First-principles data

GaInSe₂ [#156], nanosheet, 2-layer slab by r2SCAN+D3(BJ) (remark: doubtful) → ionization energy 6.0 eV
CdHg₄STe₄ [#8] by PBEsol → energy of formation -0.2 eV/atom
S₃SeTaW [#12] by r2SCAN+rVV10 (remark: doubtful) → density of states within about 0.4 eV of the Fermi level 0.405 states/eV per atom
Nb4RuAlC2 [P-3m1], B substituting for C (site 1 of 3), 25% B by r2SCAN → lattice constant a 3.099 Å, lattice constant c 27.48 Å, mean distance from the doped site to its 6 nearest neighbours 2.240 Å, change in volume per atom 0.842 %
CGe₂Sn₂ [#8] by r2SCAN → energy of formation 0.5 eV/atom
alpha-quartz BeF₂ [#152], (0001)-oriented surface, 7.0-Å-thick slab by HSE06@PBE → electron affinity 2.1 eV
C₂HfNb [#123], point defect V_Nb×, periodic cell with 32 atoms by PBEsol → density of states within about 0.4 eV of the Fermi level 0.264 states/eV per atom
ScGe2SbS5 [P3m1], sheet, 2 layers by rev-vdW-DF2 (remark: doubtful) → ionization energy 6.7 eV
hcp Ir by PBE → lattice constant a 2.750 Å, lattice constant c 4.453 Å
Ca3GeO [Imma] by SevenNet-0+D3(BJ) (machine-learned potential) → volume 21 Å³/atom; vs lab value: Ca3GeO (Pm-3m): volume = 21.14 Å³/atom (diffraction)
BiSbSe2Te [R-3m] by PBE+D3(BJ) → calculated smallest direct gap 0.319 eV; vs lab value: BiSbSe2Te (alloy, R-3m): band gap = 0.16 eV (300 K, onset of infrared transmittance)
CoMnSb₂V₂ [#160], (112̄0)-oriented surface, 4.1-Å-thick slab by LDA (remark: doubtful) → calculated band gap 0.0 eV
BiSbO2Br2 [Imma] by SevenNet-l3i5+D3(BJ) (machine-learned potential) → volume 20 Å³/atom
Ba₂CaO₁₂PbTi₄ [#139] by LDA+U → mean electron mass 0.62 m_e
AsIn₃P₂ [#99] by PBE+D4 → density of states within about 0.4 eV of the Fermi level 0.382 states/eV per atom
purple gold (Al₂Au) by r2SCAN → density of states within about 0.2 eV of the Fermi level 0.294 states/eV per atom, mean Fermi velocity 11.22 10⁵ m/s